Simulation summary

In experiments on Ta2O5 (rhombic), the density is 8.2 g/cm³. DFT-r2SCAN gives Ta₂O₅ (ditantalum pentoxide) (#59) an a-axis lattice constant of 3.836 Å, a b of 13.01 Å, a cell length c of 3.875 Å, a ρ_calc of 7.590 g/cm^3, an average nearest-neighbor distance ⟨dNN⟩ of 1.902 Å and a min. O–1NN distance of 1.860 Å.
DFT-r2SCAN predicts that CoNi₅ (#123) (uniaxially strained by -0.8% along [110]) has an a-axis lattice constant of 2.448 Å, a cell length c of 10.55 Å, a ρ_calc of 9.261 g/cm^3, an average nearest-neighbor distance ⟨dNN⟩ of 2.448 Å, a min. Ni–1NN distance of 2.448 Å and a longest Ni bond length in the first coordination shell of 2.481 Å.
DFT-HSE06 gives In₅GaP₄Sb₂ (#21) (uniaxially strained by +1% along [010]) an a-axis lattice constant of 6.017 Å, a b of 18.31 Å, a cell length c of 6.017 Å, a ρ_calc of 5.067 g/cm^3, an average nearest-neighbor distance ⟨dNN⟩ of 2.552 Å and a min. In–1NN distance of 2.577 Å.
HSE06+D3 gives Sn₃S₂Se₄ (#164) (+1.5% isotropic strain within the (0001) plane) an a-axis lattice constant of 3.815 Å, a cell length c of 18.58 Å, a ρ_calc of 5.221 g/cm^3, an average nearest-neighbor distance ⟨dNN⟩ of 2.658 Å, a min. S–1NN distance of 2.608 Å and a longest S bond length in the first coordination shell of 2.608 Å.
Measurements on unstrained AgAlSe2 (chalcopyrite, I-42d) find a density of 5.07 g/cm³ (X-ray). DFT-HSE06 predicts that AgAlSe₂ (silver aluminium diselenide) (#156) (uniaxially strained by -0.75% along [1-100]) has an a-axis lattice constant of 3.704 Å, a cell length c of 7.155 Å, a ρ_calc of 5.690 g/cm^3, an average nearest-neighbor distance ⟨dNN⟩ of 2.539 Å, a min. Al–1NN distance of 2.508 Å and a longest Al bond length in the first coordination shell of 2.618 Å.
DFT-HSE06 gives HgF₂ (mercury difluoride) (#62) (uniaxially strained by +1% along [100]) an a-axis lattice constant of 5.941 Å, a b of 3.774 Å, a cell length c of 7.416 Å, a ρ_calc of 9.531 g/cm^3, an average nearest-neighbor distance ⟨dNN⟩ of 2.283 Å and a min. F–1NN distance of 2.264 Å.
DFT-PBEsol gives GdYIr3Ga (R3m) an a-axis lattice constant of 5.507 Å, a cell length c of 12.04 Å, a ρ_calc of 14.06 g/cm^3, an average nearest-neighbor distance ⟨dNN⟩ of 2.692 Å, a min. Y–1NN distance of 2.963 Å and a longest Y bond length in the first coordination shell of 3.326 Å.
DFT-HSE06 gives CsKNa2Te2 (P4mm) an a-axis lattice constant of 5.206 Å, a cell length c of 8.476 Å, a ρ_calc of 3.420 g/cm^3, an average nearest-neighbor distance ⟨dNN⟩ of 3.362 Å, a min. K–1NN distance of 3.814 Å and a longest K bond length in the first coordination shell of 3.885 Å.
DFT-r2SCAN gives Ti2PtPdIn2 (P-6m2) an a-axis lattice constant of 4.627 Å, a cell length c of 5.593 Å, a ρ_calc of 10.04 g/cm^3 and an average nearest-neighbor distance ⟨dNN⟩ of 2.706 Å.
r2SCAN+D3(BJ) gives Sc₂O₂ClBr (#25) an a-axis lattice constant of 3.503 Å, a b of 3.938 Å, a cell length c of 8.393 Å, a ρ_calc of 3.403 g/cm^3, an average nearest-neighbor distance ⟨dNN⟩ of 2.239 Å and an average distance from Sc to its 4 nearest neighbors of 2.104 Å.
DFT-r2SCAN predicts that MgZr3N (Pm-3m) has an a-axis lattice constant of 4.519 Å, a ρ_calc of 5.615 g/cm^3 and an average nearest-neighbor distance ⟨dNN⟩ of 2.446 Å.
DFT-HSE06 predicts that Pb₄MgS₅ (#166) (under 2 GPa pressure) has an a-axis lattice constant of 4.057 Å, a cell length c of 50.47 Å, a ρ_calc of 7.020 g/cm^3, an average nearest-neighbor distance ⟨dNN⟩ of 2.858 Å, a min. Mg–1NN distance of 2.697 Å and a longest Mg bond length in the first coordination shell of 2.697 Å.
DFT-r2SCAN predicts that Ga₂AlP₃ (#156) (+2% isotropic strain within the (0001) plane) has an a-axis lattice constant of 3.937 Å, a cell length c of 9.369 Å, a ρ_calc of 3.425 g/cm^3, an average nearest-neighbor distance ⟨dNN⟩ of 2.367 Å, a min. Al–1NN distance of 2.367 Å and a longest Al bond length in the first coordination shell of 2.393 Å.
Experiment gives V2MoO8 (Cmm2) a = 3.62, b = 19.4, c = 4.13 Å (diffraction, on the paper's own axes). DFT-r2SCAN gives V₂MoO₈ (#35) (uniaxially strained by -1% along [100]) an a-axis lattice constant of 3.605 Å, a b of 19.20 Å, a ρ_calc of 3.743 g/cm^3, an average nearest-neighbor distance ⟨dNN⟩ of 1.716 Å, a min. Mo–1NN distance of 1.689 Å and a longest Mo bond length in the first coordination shell of 1.902 Å.
In the lab, LaRhIn2 (Cmcm) shows a = 4.482 Å (polycrystal, X-ray diffraction, on the paper's own axes). DFT-PBEsol predicts that LaRhIn₂ (#63) has an a-axis lattice constant of 4.493 Å, a b of 10.05 Å, a cell length c of 7.959 Å, a ρ_calc of 8.712 g/cm^3 and an average nearest-neighbor distance ⟨dNN⟩ of 2.739 Å.
DFT-r2SCAN gives Si₂C₃ (#119) (under 2.5 GPa pressure) an a-axis lattice constant of 2.962 Å, a cell length c of 21.25 Å, a ρ_calc of 3.285 g/cm^3, an average nearest-neighbor distance ⟨dNN⟩ of 1.810 Å, a min. Si–1NN distance of 1.847 Å and a longest Si bond length in the first coordination shell of 1.853 Å.
DFT-r2SCAN predicts that Pb2AlNbO6 (P4/mmm) has an a-axis lattice constant of 3.954 Å, a cell length c of 7.825 Å, a ρ_calc of 8.556 g/cm^3 and an average nearest-neighbor distance ⟨dNN⟩ of 2.087 Å.
HSE06+D3 gives ZrTiSnSe₆ (#156) (uniaxially strained by +0.5% along [0001]) an a-axis lattice constant of 3.716 Å, a cell length c of 18.90 Å, a ρ_calc of 5.375 g/cm^3, an average nearest-neighbor distance ⟨dNN⟩ of 2.642 Å, a min. Se–1NN distance of 2.582 Å and a longest Se bond length in the first coordination shell of 2.673 Å.
DFT-r2SCAN predicts that Ca₃SSe₂ (#164) has an a-axis lattice constant of 4.145 Å, a cell length c of 10.16 Å, a ρ_calc of 3.408 g/cm^3, an average nearest-neighbor distance ⟨dNN⟩ of 2.921 Å, a min. Se–1NN distance of 2.954 Å and a longest Se bond length in the first coordination shell of 2.955 Å.
DFT-r2SCAN predicts that BaHfAs₂ (#166) has an a-axis lattice constant of 4.076 Å, a cell length c of 22.13 Å, a ρ_calc of 7.285 g/cm^3 and an average nearest-neighbor distance ⟨dNN⟩ of 2.885 Å.
DFT-r2SCAN predicts that In4BP4Sb (R3m) (at 3 GPa) has an a-axis lattice constant of 4.029 Å, a cell length c of 50.56 Å, a ρ_calc of 5.016 g/cm^3 and an average nearest-neighbor distance ⟨dNN⟩ of 2.434 Å.
DFT-HSE06 predicts that Ge₅Si₃ (#160) (uniaxially strained by +1.2% along [11-20]) has an a-axis lattice constant of 3.952 Å, a cell length c of 38.62 Å, a ρ_calc of 4.236 g/cm^3, an average nearest-neighbor distance ⟨dNN⟩ of 2.406 Å, a min. Si–1NN distance of 2.400 Å and a longest Si bond length in the first coordination shell of 2.425 Å.
DFT-r2SCAN predicts that TiTaSi (#139) has an a-axis lattice constant of 3.760 Å, a cell length c of 14.03 Å, a ρ_calc of 8.602 g/cm^3, an average nearest-neighbor distance ⟨dNN⟩ of 2.609 Å and an average distance from Ti to its 5 nearest neighbors of 2.680 Å.
DFT-PBEsol predicts that TlHSnF₆ (#1) has an a-axis lattice constant of 4.849 Å, a ρ_calc of 4.791 g/cm^3 and an average nearest-neighbor distance ⟨dNN⟩ of 1.757 Å.